When ScY3S4 in Pm-3m is calculated with optPBE-vdW, the theoretical E_gap is 0.00 eV.
We ran DFT-HSE06 on Ag2HgGeO4 in Fmm2 and found that its theoretical E_gap is 0.87 eV.
We ran DFT-HSE06 on Ag2AuIn in P4/mmm and found that its theoretical E_gap is 0.00 eV.
When C34H20F4O2 in P-1 is calculated with HISS, the theoretical E_gap is 1.81 eV.
When Pd8PtBa3 in R-3m (on the lattice of Ca3PtPd8) is calculated with DFT-HSE06, the theoretical E_gap is 0.00 eV.
We ran DFT-HSE06 on PbCN2 in P6_3/mmc and found that its theoretical E_gap is 1.36 eV.
When rock-salt CdS in Fm-3m (at 2.5 GPa) is calculated with r2SCAN+SOC, the theoretical E_gap is 0.72 eV. Experiment gives CdS (phase not stated) at ambient pressure a band gap of 2.4 eV (direct, bulk).
When SnTeS4 in P-1 (-0.5% biaxial strain in the (100) plane) is calculated with revM11, the theoretical E_gap is 5.96 eV.
When Nb4Pb2Ba3O15 in P3m1 is calculated with DFT (LDA), the theoretical E_gap is 2.77 eV.
When Al4Ga2P5As in Cm (+1% biaxial strain in the (001) plane) is calculated with HSE06@PBE, the theoretical E_gap is 2.12 eV.
When Ag2GeS3 in Cmc2_1 (+2.4% biaxial strain in the (100) plane) is calculated with SCAN0, the theoretical E_gap is 2.31 eV. In the lab, Ag2GeS3 (Cmc21) shows an optical gap of 2.04 eV (extrapolated as for an indirect gap, at an unstated temperature, by diffuse reflectance, on a polycrystalline sample).
We ran MS0 on Ti3AlN2 in P63/mmc and found that its theoretical E_gap is 0.00 eV.
When CdGePAs in Cc is calculated with DFT-r2SCAN, the theoretical E_gap is 0.63 eV.
We ran AM05 on Ru4Ti3Mg in R-3m (on the lattice of MgTi3Fe4) and found that its theoretical E_gap is 0.00 eV.
When NiAs-type NbS (+3% uniaxial strain along [1-100]) is calculated with GW (G0W0@PBEsol), the theoretical E_gap is 0.00 eV.
When POI3 in Pmn21 is calculated with HSE06+D3, the theoretical E_gap is 3.19 eV.